Formula  Symmetry  observed  Method  Remark  Cell volume per atom [Å3/atom]
Mg2GeSiN4  Pc  -  LDA  -  11.1
Sc4In2O9  #8  -  SevenNet-0 (machine-learned potential)  -  11.9
SnGe3Te4  #8  -  PET-MAD-S 1.6 (machine-learned potential)  -  29.2
HfTiO4  I-4m2  -  PBEsol  -  12.6
Pd2PtCo3O6  #12  -  PBEsol  -  10.1
NaLiAsPN4  #82  -  PBEsol  -  10.9
SnGeTe2  #123  -  PBE  -  29.9
Cr2FeRuN  #123  -  PBEsol  doubtful  10.4
WMo2C3  #187  -  PET-OMat-S (machine-learned potential)  -  10.5
InAl2P3  #44  -  PBEsol  -  21.9
TiIrSi2  #31  -  PBE  -  14.3
InAl2As2Sb  #44  -  PET-OMAD-S (machine-learned potential)  -  26.4
SnSiO4  #113  -  PET-OMAD-S (machine-learned potential)  -  9.9
MgHg2  #139  volume = 21.60 Å³/atom (diffraction)  PBEsol  -  21.2
NaFeAs  P4/nmm  -  SevenNet-l3i5 (machine-learned potential)  -  17.8
AlSb  F-43m  volume = 28.86 Å³/atom (diffraction)  PET-MAD-S 1.6 (machine-learned potential)  -  29.6
AuGaGeTeSe3  #1  -  MACE-MPA-0 (machine-learned potential)  -  27.5
ZrTiN  #65  -  PBE  -  14.3
Zr2SnGeSi2N8  Pm  -  PBEsol  -  13.7
CoAl7  C2/m  -  EAM (force field)  -  15.3
TiPtSiGe  #26  -  PET-OMAD-S (machine-learned potential)  doubtful: it relaxed to a cell whose proportions differ from the given one's by over 8%  15.4
scheelite ZrGeO4  -  volume = 10.41 Å³/atom (diffraction)  LDA  -  10.1
Pb9Cd3Se4S2Te6  C2/m  -  PET-OMAD-S (machine-learned potential)  -  28.7
KScO2  #166  -  SevenNet-l3i5 (machine-learned potential)  -  14.1